Within r²SCAN+SOC, LaPo4Y3 (#221) is found to have a density of states within about 0.4 eV of the Fermi level of 0.716 states/eV per atom.
Carbon incorporated on the tin sublattice (site 1 of 2) in GeSi2Sn (#160) (1 out of 8) was studied in r2SCAN, where its lattice constant a equals 4.016 Å, its lattice constant c equals 39.38 Å, its mean distance from the doped site to its 4 nearest neighbours equals 2.039 Å and its change in volume per atom equals -5.535 %.
Palladium incorporated on the germanium sublattice in MgAgAs-type GePtTi (1 out of 8) was studied in SevenNet-0+D3(BJ) (machine-learned potential), where its substitution energy equals 1.1 eV.
A neutral native nitrogen interstitial in AlGa3N3P (#6) (supercell size: 32 atoms, reference: pure elements) was studied in LDA (remark: doubtful: it includes the strain energy of another functional's geometry), where its formation energy equals 1.8 eV.
Gold incorporated on the iridium sublattice in W6IrCo intermetallic (#200) (1 out of 4) was studied in MACE-MPA-0 (machine-learned potential), where its substitution energy equals 1.6 eV.
Within MACE-MPA-0 (machine-learned potential), SrCa3Rh2Ag2N2 (Fmmm) is found to have a transverse speed of sound in a polycrystal of 2.368 km/s and an elastic Debye temperature of 288.9 K.
Pt2Ni5Ga2 intermetallic (#12) was studied in MACE-MPA-0 (machine-learned potential), where its formation energy equals -0.3 eV/atom.
Copper incorporated on the zinc sublattice (3-fold site) in Ca3RhZn3 intermetallic (#2) (1 out of 12) was studied in r2SCAN, where its density of states within about 0.4 eV of the Fermi level equals 0.567 states/eV per atom.
the hafnium zirconium nitride Hf2ZrN (#65) was studied in r2SCAN, where its lattice constant a equals 4.861 Å, its lattice constant b equals 9.077 Å and its lattice constant c equals 3.202 Å.
the cesium rubidium gold oxide Cs3RbAu4O4 (#44) was studied in r2SCAN, where its electron effective mass equals 0.33 m_e.
Within r2SCAN, Au substituting for Pd in Ca2PdNi3As4 (P-4m2) (1 in 4) is found to have a density of states within about 0.4 eV of the Fermi level of 0.507 states/eV per atom.
Lutetium incorporated on the tungsten sublattice (site 2 of 2) in monoclinic O3W (#14) (1 out of 8) was studied in vdW-DF2 (remark: doubtful: it includes the strain energy of another functional's geometry), where its substitution energy equals 3.4 eV.
Fe5PtPdNi3 intermetallic (#38) was studied in EAM (force field) (remark: without LO-TO splitting), where its highest zone-center phonon equals 274 cm-1.
Within LDA, copper incorporated on the nickel sublattice in UNiSn intermetallic (#216) (1 out of 8) is found to have a density of states within about 0.4 eV of the Fermi level of 2.217 states/eV per atom, a spin polarisation near the Fermi level of 75.91 %, a net spin moment of the cell of 16.34 μB and a largest spin moment on one atom of 1.748 μB.
Within WC, a (010) slab of YPt2In intermetallic (#11) (d_slab = 8.7 Å) (remark: doubtful: it includes the strain energy of another functional's geometry) is found to have a surface energy of 1.6 J/m2.
Cu3SbSe4 (I-42m) was studied in HSE06 (remark: doubtful: it includes the strain energy of another functional's geometry), where its formation energy equals -0.3 eV/atom. As measured, Cu3SbSe4 (I-42m) has a formation enthalpy of -178 kJ/mol (at 298 K, by electromotive force measurements).
Within HSE06, a (100) slab of Ti3Ta intermetallic (#44) (d_slab = 7.0 Å) is found to have a work function of 3.3 eV.
Within rVV10, a two-dimensional (2D) nanosheet of platinum telluride PtTe2 (#186) (number of layers: 4) is found to have a cleavage energy of 0.6 J/m2.
A slab model of the (0001) surface of V4Mo intermetallic (approx. thickness: 9 Å, orientation: {111} (parent cubic basis), substitution: Ta for outermost V) was studied in PBEsol, where its mean distance to the nearest neighbour equals 2.524 Å, its height between the outermost atoms equals 7.698 Å and its distance from a replaced site to the nearest atom of the rest of the film equals 2.583 Å.
Within r²SCAN+SOC, a (010) slab of Ti3Mo2Pt intermetallic (#65) (d_slab = 13.2 Å) is found to have a work function of 4.3 eV.
Within HISS, TiRh5Ga4 intermetallic (#123) is found to have a calculated band gap of 0.0 eV.
Mo3NbS2Se6 (#187) was studied in r²SCAN+D3(BJ), where its lattice constant a equals 3.304 Å and its lattice constant c equals 25.63 Å.
Within mBEEF, a (110) slab of Zn3Al intermetallic (#123) (d_slab = 9.8 Å) (remark: doubtful) is found to have a work function of 4.7 eV.
Within r2SCAN, a neutral native carbon interstitial in scandium titanium indium carbide ScTi2InC (#123) (supercell of 30 atoms) is found to have a largest shift of a host atom of 0.178 Å.
The (11-20) surface of BaIrO3 (P63mc) (11.4 Å film) was studied in r2SCAN (remark: doubtful), where its work function equals 4.2 eV.
Na substituting for Ca in SrCaSi4 (I-4m2) (1 in 5) was studied in r2SCAN, where its substitution energy equals 1.7 eV.
A slab model of the (100) surface of MnAl intermetallic (≈8-Å-thick layer with the outermost Al substituted by Sn, indices in the ordered crystal's lattice basis) was studied in optB86b-vdW+SOC, where its magnetic moment equals 1.2 μB/atom.
Within GAM, Co substituting for Ni (site 1 of 2) in MgNi2IrO6 (R3) (1 in 8) is found to have a net spin moment of the cell of 10.94 μB and a largest spin moment on one atom of 1.176 μB.
Within HSE06, boron incorporated on the germanium sublattice (site 4 of 6) in tin germanide SnGe11 (#5) (1 out of 22) is found to have a calculated widest gap near the Fermi level of 0.545 eV and a calculated gap between filled and empty levels of 0.000 eV.
the zinc nickel phosphide Zn4NiP7 (#1) (two widely spaced dopants) was studied in HSE06 (remark: doubtful: it includes the strain energy of another functional's geometry), where its interaction energy of the pair (negative for attraction) equals -1.434 eV.
A (10-10) slab of BaSr2Ag6 intermetallic (#191) (d_slab = 14.2 Å) was studied in HSE06, where its work function equals 3.2 eV.
the tantalum nickel sulfide TaNi2S3 (#11) was studied in HSE06+D3(BJ), where its calculated band gap equals 0.0 eV.